Formula; Symmetry; System; measured; Method; Remark; Result
paramelaconite (Cu4O3); -; -; ordered moment = 0.46 μB (for Cu, on Cu²⁺, the only magnetic site, by neutron diffraction, on a natural single crystal); BEEF-vdW; -; "N(E) within ~0.4 eV of EF 0.416 states/eV per atom; spin polarization near the Fermi level 9.64 %; largest local magnetic moment (spin contribution) 0.305 Bohr magnetons"
Ti5GeSi2; No. 69; -; -; WC; -; N(E) within ~0.4 eV of EF 1.035 states/eV per atom
Mg2RuSn; P63/mmc; (11-20) surface, 9.1 Å film; -; r2SCAN+SOC; doubtful: it includes the strain energy of another functional's geometry; E_surf 1.11 J/m^2
MnPd2Ga; -; slab model of the (100) surface, film thickness ca. 8 Å, Miller indices {110} in the underlying tetragonal lattice, Cd substitution at the outermost Ga positions; -; r²SCAN; doubtful; "N(E) within ~0.2 eV of EF 0.474 states/eV per atom; spin polarization near the Fermi level -11.34 %"
LiOsF6; No. 148; -; -; r²SCAN; -; largest local magnetic moment (spin contribution) 1.675 Bohr magnetons
SrNiSi3; No. 107; -; -; GGA-PBEsol; -; formation enthalpy -0.54 eV per atom
β-HCoO2; -; neutral H monovacancy, supercell of 64 atoms; -; HSE; doubtful: the cell's symmetry or starting geometry may have kept it from a lower structure; "calculated largest spacing between adjacent energy levels near the Fermi level 2.421 eV; calculated E_gap (HOMO-LUMO) 1.285 eV; largest local magnetic moment (spin contribution) 0.325 Bohr magnetons"
Mn4FeNi5; C2/m; (110) surface, 7.7 Å film; -; HSEsol; -; work function 3.89 eV